Computed values

Within r2SCAN meta-GGA, a neutral Na vacancy in tetragonal FrNaH$_{2}$ [P4/nmm] (32-atom supercell) (remark: doubtful: the cell's symmetry or starting geometry may have kept it from a lower structure) is found to have a net spin magnetic moment per cell of 0.999 μB and a highest spin moment of any atom of 0.107 μB.
Within HSE06 hybrid DFT, a (11-20) slab of rhombohedral TaWMo$_{4}$Al$_{2}$ [R-3m] (film 11.1 angstroms in thickness) (remark: doubtful: it includes the strain energy of another functional's geometry) is found to have a γ$_{surf}$ of 2.52 J m-2.
A (010) slab of orthorhombic Ra$_{2}$PdO$_{3}$ [Immm] (film 8.2 angstroms in thickness) was studied in r2SCAN meta-GGA, where its E$_{vac}$ − E$_{CBM}$ equals 2.37 eV.
Within DFT-LDA, orthorhombic PtAlO$_{4}$ [Pmmm] is found to have an electronic DOS in a window of about ±0.4 eV centered on the Fermi energy of 0.511 states/eV per atom.
P substituting for O (5-fold site) in Sr3V2O8 [R-3m] (1 in 32) was studied in HSE06 hybrid DFT, where its calculated max. energy gap near E$_{F}$ equals 1.770 eV, its calculated energy gap between occupied and unoccupied states equals 1.770 eV, its net spin magnetic moment per cell equals 1 μB and its highest spin moment of any atom equals 0.421 μB. Experimentally, undoped Sr3V2O8 (R-3m) has an optical gap of 3.75 eV (powder, diffuse reflectance edge).
Ga5Sb2AsSe3 [Pmm2] was studied in PET-OMAD-S (machine-learned potential), where its shear sound speed (polycrystalline) equals 1.944 km/s and its Debye temperature derived from elastic moduli equals 215.7 K.
Within DFT (PBEsol), a (110) slab of tetragonal Cs$_{4}$TlCl$_{5}$ [I4] (film 7.6 angstroms in thickness) is found to have an E$_{vac}$ − E$_{VBM}$ of 4.91 eV.
Within r2SCAN+SOC, the (001) surface of Ag3Cu [P4/nmm] (15.3 Å film) is found to have an electronic DOS in a window of about ±0.2 eV centered on the Fermi energy of 0.278 states/eV per atom.
cubic Co$_{8}$MnAl$_{3}$Ga$_{4}$ [Pm-3m] was studied in DFT (PBEsol), where its total magnetic moment per atom equals 0.31 μB/atom.
orthorhombic Y$_{4}$AlZn$_{5}$ [Amm2] was studied in PET-MAD-S 1.6 (machine-learned potential), where its volume per atom equals 21.5 Å³ per atom.
Within PBEsol+D3, a 2D form of monoclinic InAlCl$_{6}$ [C2] (4-layer slab) is found to have a calculated E$_{g}$ (direct) of 3.894 eV.
Al-site Ge (site 2 of 7) in orthorhombic Ni$_{4}$Cu$_{3}$Al$_{7}$ [Amm2] (7.14% Ge doping) was studied in DFT (PBEsol), where its electronic DOS in a window of about ±0.4 eV centered on the Fermi energy equals 0.288 states/eV per atom.
Within r2SCAN+D3(BJ)-ATM, tetragonal SrYSe$_{2}$F [P4/nmm] is found to have a calculated VBM–CBM gap of 0.34 eV.
Ge-site Pt in hexagonal GeO$_{2}$ (1 out of 9) was studied in TASK, where its net spin magnetic moment per cell equals 1.999 μB and its highest spin moment of any atom equals 0.981 μB.
Within HISS, the (100) surface of La4HfAs5 [I4] (4.7 Å film) is found to have a calculated VBM–CBM gap of 0.00 eV.
A neutral La vacancy (site 3 of 3) in tetragonal SrLa$_{3}$Au$_{4}$ [P4/mmm] (32-atom supercell) was studied in MS0, where its electronic DOS in a window of about ±0.4 eV centered on the Fermi energy equals 0.737 states/eV per atom.
Within HSE12, a thin film exposing the (11-20) face of BaMgAu$_{2}$ (slab thickness of about 14 Å, indexed in the ordered cell, Au atoms nearest the surface replaced with Cu) is found to have an electronic DOS in a window of about ±0.2 eV centered on the Fermi energy of 0.427 states/eV per atom.
Within r2SCAN meta-GGA, Se-site I (site 4 of 4) in monoclinic SnGe$_{3}$Se$_{8}$ [C2] (1 out of 24) is found to have a cell parameter a of 8.490 Å, a lattice parameter b of 9.712 Å, a c of 8.746 Å, an average of the 2 shortest interatomic distances from the doping site of 2.859 Å and a change in cell volume per atom of 2.360 %.
Within r2SCAN meta-GGA, a neutral Sc-on-Ba antisite (site 2 of 2) in Ba3ScBi2O9 [P-3m1] (30-atom cell) is found to have an electronic DOS in a window of about ±0.4 eV centered on the Fermi energy of 0.055 states/eV per atom.
A (101) slab of tetragonal VCo$_{4}$Al$_{5}$ [P4/mmm] (film 5.5 angstroms in thickness) was studied in r2SCAN meta-GGA (remark: doubtful), where its vacuum work function equals 3.96 eV.
A neutral P-on-Mn antisite in MnPdP [P31m] (27-atom cell) was studied in r2SCAN meta-GGA, where its average outward breathing displacement of the defect's nearest neighbours equals 0.029 Å and its greatest distance moved by any host atom equals 0.348 Å.
Within DFT-LDA, the (110) surface of Cr3C2 [Cmcm] (10.7 Å film) is found to have a vacuum work function of 4.09 eV.
Within DD-RSH-CAM, Lu-site Hf in orthorhombic LaLuO$_{3}$ (1 out of 8) is found to have a calculated max. energy gap near E$_{F}$ of 5.690 eV, a calculated energy gap between occupied and unoccupied states of 1.871 eV, a net spin magnetic moment per cell of 1 μB and a highest spin moment of any atom of 0.296 μB. Experimentally, LaLuO3 (Pnma) has an optical gap of 5.6 eV (at an unstated temperature, on a single crystal).
A neutral Al vacancy (site 1 of 2) in tetragonal IrCoNi$_{2}$Al$_{4}$ [I4mm] (supercell size: 32 atoms, reference: pure elements) was studied in BLYP (remark: doubtful: it includes the strain energy of another functional's geometry), where its defect formation enthalpy ΔH$_{f}$ equals 1.48 eV.